{"formula": "SrLa12Sn2MoO24", "sg": "P-1", "xc": "r²SCAN", "bulk modulus [GPa]": 117}
{"formula": "Lu2NiAl", "sg": "Fm-3m", "xc": "r²SCAN", "bulk modulus [GPa]": 86}
{"formula": "Mg₆Nb₂₁C₂₆", "sg": "Fm3̄m, no. 225", "xc": "LDA", "bulk modulus [GPa]": 271}
{"formula": "AlB2-type scandium diboride", "sg": "P6/mmm, no. 191", "xc": "r²SCAN", "bulk modulus [GPa]": 196, "expt.": "bulk modulus = 196 GPa (powder, high-pressure X-ray diffraction)"}
{"formula": "LiCuCdSiSe4", "sg": "I-4", "xc": "r2SCAN+rVV10", "bulk modulus [GPa]": 54}
{"formula": "BaPd₂Sn", "sg": "Pnma, no. 62", "xc": "r²SCAN", "bulk modulus [GPa]": 69}
{"formula": "ErSiBO5", "sg": "P21/c", "xc": "r²SCAN", "bulk modulus [GPa]": 164}
{"formula": "CaFe2Pt", "sg": "Cmcm", "xc": "r²SCAN", "bulk modulus [GPa]": 81}
{"formula": "PtSbAs", "sg": "P213", "xc": "r2SCAN+rVV10", "bulk modulus [GPa]": 138}
{"formula": "Pd₆Ge₅Sb", "sg": "P2₁/m, no. 11", "xc": "r²SCAN", "bulk modulus [GPa]": 128}
{"formula": "Sr₁₂Ag₄Te₁₅", "sg": "C2/m, no. 12", "xc": "r²SCAN", "bulk modulus [GPa]": 32}
{"formula": "CsHfZrTi4GaSi9Te2", "sg": "Pmmm", "xc": "r2SCAN+rVV10", "bulk modulus [GPa]": 97}